When Li2LaAlO4 in I-42m is calculated with WC (remark: doubtful: it includes the strain energy of another functional's geometry), the energy of formation is -2.95 eV/atom.
We ran r2SCAN meta-GGA on KNa5O2S in Cm and found that its energy of formation is -1.25 eV/atom.
We ran N12 on rhombohedral LaFeO3 in R-3c (remark: doubtful) and found that its energy of formation is -2.37 eV/atom. In the lab, LaFeO3 (Pnma) shows a formation enthalpy of -1351 kJ/mol (compiled experimental thermochemistry).
When ZrTiTa2Mo6 in Amm2 is calculated with r2SCAN meta-GGA, the energy of formation is -0.02 eV/atom.